First-principles data

Al5N2P2Sb (R3m) / DFT (r2SCAN) / atomic volume 17 Å3/atom
orthorhombic Zr2NbMn2 (Immm, No. 71) / PET-OMat-S (machine-learned potential) / atomic volume 18 Å3/atom
orthorhombic Ba3ScAlO6 (Cmcm, No. 63) / SevenNet-l3i5 (machine-learned potential) / atomic volume 16 Å3/atom
rhombohedral PtIn2GeO6 (R3, No. 146), +1.2% uniaxial strain along [0001] / HISS+SOC (remark: doubtful: the cell isn't fully relaxed) / atomic volume 12 Å3/atom
cubic Cs4MoS4 (P-43m, No. 215) / AM05 / atomic volume 38 Å3/atom
tetragonal MgHf2Ni9 (P4/mmm, No. 123), +0.8% biaxial strain in the (001) plane / DFT-PBEsol / atomic volume 12 Å3/atom
C2H5O3Re (P21/c), at 1.5 GPa / rVV10 / atomic volume 10 Å3/atom; vs expt.: C2H5O3Re (P21/c) at ambient pressure: volume = 11.16 Å³/atom (150 K, diffraction)
Ga3VO7 (R3m) / DFT-PBEsol / atomic volume 12 Å3/atom